Calculated properties

[r²SCAN] ilmenite zinc metastannate, +3.6% uniaxial strain parallel to [0001]: V/N = 11.6 Å3/atom
[PBEsol+U] Ba₂ZrMnO₆ [No. 225] (remark: not the ground state): V/N = 13.0 Å3/atom
[r²SCAN] TaIrCoAl [No. 160], (110) in-plane biaxial strain of -3%: V/N = 13.8 Å3/atom
[LAK] Nb₂RuAl₃ [No. 166]: V/N = 15.9 Å3/atom
[HISS] Pd₂AgZn [No. 225]: V/N = 15.2 Å3/atom
[rev-vdW-DF2] Ir₃Zn [No. 47]: V/N = 14.2 Å3/atom
[PET-OMat-S (machine-learned potential)] Ru₂TiCN₂ [No. 139]: V/N = 9.9 Å3/atom
[PBEsol] GaBNSb [Cm]: V/N = 14.9 Å3/atom
[PBEsol] HfNi₂Si₂ [No. 139], -2% uniaxial strain parallel to [001]: V/N = 13.2 Å3/atom
[PBEsol0] LiAuH₂ [No. 166], -1% uniaxial strain parallel to [112̄0]: V/N = 10.2 Å3/atom
[r²SCAN] TiAu₂ [No. 139], (100) in-plane biaxial strain of +2.4%: V/N = 17.0 Å3/atom; vs expt.: unstrained TiAu2 (I4/mmm): volume 16.74 Å³/atom (diffraction)
[SevenNet-l3i5 (machine-learned potential)] In₄AlN₂As₃ [No. 160]: V/N = 22.4 Å3/atom
[r²SCAN] Pb₃Zn₂S₅ [No. 166]: V/N = 22.1 Å3/atom
[HSE06+D3(BJ)] CuAgBr₂Cl₂ [No. 5] (remark: not the ground state; doubtful: the cell isn't fully relaxed): V/N = 24.4 Å3/atom
[PBEsol] WMo₂C₃ [No. 38]: V/N = 10.2 Å3/atom
[PBEsol] Mn₂FePb [No. 216] (remark: not the ground state): V/N = 14.4 Å3/atom
[SevenNet-0 (machine-learned potential)] Ca₆SnPbNF [No. 216]: V/N = 24.2 Å3/atom
[HSE06] CuNiBi₂In₈ [No. 139]: V/N = 26.0 Å3/atom
[PET-MAD-S 1.6+D3(BJ) (machine-learned potential)] KRhO₂ [No. 166]: V/N = 12.4 Å3/atom
[PBEsol] AlBN₂ [No. 115], at 7.5 GPa: V/N = 7.9 Å3/atom
[PBEsol] K₂CdSiS₃Te [No. 8]: V/N = 27.9 Å3/atom
[r²SCAN] LiAgSc₂Te₄ [No. 82]: V/N = 33.9 Å3/atom
[HISS] CaMnF₆ [No. 148]: V/N = 15.7 Å3/atom
[HSE12s] ScAg2Ga2 [I4/mmm]: V/N = 18.8 Å3/atom